Calculated properties

Cd3Sc3As3SeS2 in Cm was studied in rVV10+SOC, where its average volume per atom equals 28.1 Å^3/atom.
BaCaSb in P4/nmm was studied in r²SCAN, where its elastic constant C33 equals 53.74 GPa, its elastic constant C44 equals 3.13 GPa and its isotropic Poisson ratio (VRH) equals 0.351.
NbTaV in Imma, No. 74 was studied in HSE06 (remark: without LO-TO splitting), where its highest phonon wavenumber at q = 0 (without LO–TO splitting) equals 316 1/cm.
HfZr4Zn3 in P4/mmm was studied in PET-OMat-S (machine-learned potential) (remark: without LO-TO splitting), where its highest phonon wavenumber at q = 0 (without LO–TO splitting) equals 184 1/cm.
Pb3In2O5Se in P4/mmm, No. 123 was studied in LDA, where its E_form equals -1.26 eV atom⁻¹.
Rb2MnCl5Br in I4mm was studied in PBEsol+U, where its maximum spin magnetic moment on a single atom equals 3.442 Bohr magnetons.
Within BEEF-vdW, Zr6ScGa2O3 in C2/m, No. 12 is found to have a D(E) averaged from about 0.4 eV below to about 0.4 eV above EF of 0.753 states/eV per atom.
Sc3Ir2In in P4/mmm was studied in PBEsol, where its E_form equals -0.85 eV atom⁻¹.
Within PET-OMAD-S (machine-learned potential), PbS (lead(II) sulfide) in P2_1/m, No. 11 (pressure: 3 GPa) is found to have an average volume per atom of 26.1 Å^3/atom. Measurements on PbS (Fm-3m) at ambient pressure find a volume of 25.91 Å³/atom (150 K, diffraction).
Within r²SCAN, ordered MgBiS2I0.5Br0.5 in Cm, No. 8 is found to have a relative permittivity εr (electronic contribution, averaged over directions) of 6.684 and an orientationally averaged refractive index in the long-wavelength limit of 2.585.
K2AuCuTe2 in C2/m, No. 12 was studied in r²SCAN, where its calculated band gap equals 1.51 eV.
SrSnSO6 in P312, No. 149 was studied in BEEF-vdW (remark: without LO-TO splitting), where its highest phonon wavenumber at q = 0 (without LO–TO splitting) equals 709 1/cm.
TiGeO4 in I-4m2, No. 119 was studied in TASK, where its calculated minimum direct band gap equals 3.417 eV.
Within HISS, PdAuIn2 in P4/mmm is found to have a D(E) averaged from about 0.2 eV below to about 0.2 eV above EF of 0.241 states/eV per atom and a Fermi-surface average of vF of 10.95 10⁵ m/s.
Lu4N2O3 in C2/m was studied in r²SCAN+D3(BJ)-ATM, where its relative permittivity εr (electronic contribution, averaged over directions) equals 5.048 and its orientationally averaged refractive index in the long-wavelength limit equals 2.247.
PbV2O6 (lead metavanadate) in P-31m, No. 162 was studied in HSE12s, where its average volume per atom equals 12.5 Å^3/atom.